Simulation summary

GFN1-xTB (tight binding) run on PdNi3Si4 [Pm], (100) plane strained biaxially by +2.25% (remark: doubtful: it relaxed to a cell whose proportions differ from the given one's by over 8%) finished: volume = 14.6 Å³/atom
PBEsol run on ZnCdGeSiO6 [R3], uniaxially strained by +3% along [0001] finished: mean electron effective mass = 0.25 m_e
PBEsol run on stannite Cu2ZnSnSe4, under 6 GPa finished: lattice constant a = 5.523 Å, lattice constant c = 11.05 Å, density = 6.180 g/cm³, mean distance to the nearest neighbour = 2.359 Å, shortest distance from Zn to its first shell of neighbours = 2.394 Å, longest distance from Zn to its first shell of neighbours = 2.394 Å; vs expt.: Cu2ZnSnSe4 (stannite, I-42m) at ambient pressure: density = 5.67 g/cm³ (298 K); Cu2ZnSnSe4 (I-42m) at ambient pressure: a = 5.696, c = 11.385 Å
HSE06@PBE run on YInAl2N4 [P2/m] finished: calculated smallest direct gap = 2.628 eV
r2SCAN run on KSb2 [Fd-3m], on the lattice of KBi2 finished: bulk modulus = 21 GPa
PBE+D3(BJ) run on Al2SeS, freestanding sheet (remark: doubtful) finished: electron affinity = 4.01 eV
r2SCAN run on VWGe2Si2 [P4/mmm] finished: density of states within about 0.2 eV of the Fermi level = 0.326 states/eV per atom
MACE-MPA-0 (machine-learned potential) run on Ba2SrHf3O9 [Cmmm] finished: volume = 14.6 Å³/atom
r2SCAN run on Ge3Si [R-3m], (0001) in-plane biaxial strain of +1.5%, no out-of-plane cell relaxation finished: energy relative to the unstrained cell = 6.236 meV/atom, mean in-plane stress, positive in tension = 2.899 GPa
r2SCAN+D3(BJ) run on Ga2Al3As5 [I-4m2], +0.8% biaxial strain in the (001) plane finished: mean electron effective mass = 0.16 m_e
PBE run on full-Heusler Co2FeAl (remark: doubtful) finished: density of states within about 0.2 eV of the Fermi level = 0.254 states/eV per atom, spin polarisation near the Fermi level = 68.72 %
PBE run on Cu2SSe [P-6m2] finished: volume = 16.1 Å³/atom
PBEsol+D3(BJ) run on Li2AgAl [F-43m] finished: density of states within about 0.2 eV of the Fermi level = 0.306 states/eV per atom, mean Fermi velocity = 10.21 10⁵ m/s
PBE+U run on Gd3Ni8Al [P6_3/mmc] finished: volume = 15.1 Å³/atom
PET-MAD-S 1.6+D3(BJ) (machine-learned potential) run on Sc2GaY3N6 [Cm] finished: formation energy = -1.76 eV/atom
r2SCAN+rVV10 run on Sn3S5Se [P3m1], under 0.5 GPa finished: mean electron effective mass = 0.39 m_e
PBE run on CsCuI3 [P6_3/mmc] (remark: without LO-TO splitting) finished: highest zone-center phonon frequency = 111 cm-1
PBE+U run on LiLuCr3O8 [P3m1] finished: largest spin moment on one atom = 2.220 μB
PET-OMAD-S (machine-learned potential) run on Sr2Zr2As3Cl3 [Amm2] finished: volume = 25.6 Å³/atom
PET-MAD-S 1.6 (machine-learned potential) run on 2H-SiC [P63mc], started as wurtzite finished: energy relative to the P63mc (form 1) structure = 7.93 meV/atom
LDA run on Ag2AuSn [P3m1], (0001) plane strained biaxially by +0.5% finished: mean Fermi velocity = 10.84 10⁵ m/s
r2SCAN run on Li2TaNbO6 [R3], (0001) in-plane biaxial strain of +2.4%, no out-of-plane cell relaxation (remark: doubtful) finished: mean electron effective mass = 1.31 m_e
r2SCAN+D3(BJ) run on H2SeO4 [P212121], +0.5% uniaxial strain along [010] finished: energy relative to the unstrained cell = -0.050 meV/atom, uniaxial stress, positive in tension = 0.225 GPa
SevenNet-0 (machine-learned potential) run on Hf2Ti3NbN6 [Cm] finished: formation energy = -1.67 eV/atom
PBE+U run on Mg3RhFeO6 [C2/c] finished: net magnetic moment = 0.00 μB/atom
PBEsol run on TaNbC2 [P-6], (10-10) plane strained biaxially by -3% finished: density of states within about 0.4 eV of the Fermi level = 0.573 states/eV per atom, energy relative to the unstrained cell = 21.06 meV/atom, mean in-plane stress, positive in tension = -8.757 GPa
PBE run on CuAu-ordered InGaP2 finished: elastic constant C33 = 104.7 GPa, elastic constant C44 = 49.98 GPa, Poisson's ratio (Hill average) = 0.255, Vickers hardness (empirical estimate) = 5.901 GPa, longitudinal speed of sound in a polycrystal = 5.229 km/s, transverse speed of sound in a polycrystal = 2.999 km/s
PBEsol run on In2Ga2Al3P7 [I-4m2] finished: formation energy = -0.41 eV/atom
PBEsol run on Ba2CaAs2 [Cmc2_1] finished: lattice constant a = 4.711 Å, lattice constant b = 17.82 Å, lattice constant c = 8.253 Å, density = 4.454 g/cm³, mean distance to the nearest neighbour = 3.030 Å, shortest distance from Ca to its first shell of neighbours = 2.862 Å
r2SCAN run on Co4GaGe3 [R3] finished: calculated band gap = 0.00 eV
PBE+D3(BJ) run on Sn4NbS2Se8 [P-3m1], at 6 GPa finished: density of states within about 0.4 eV of the Fermi level = 0.202 states/eV per atom
WC run on HfW [R-3m] (remark: doubtful: it includes the strain energy of another functional's geometry) finished: energy relative to the P4/mmm structure = 89.21 meV/atom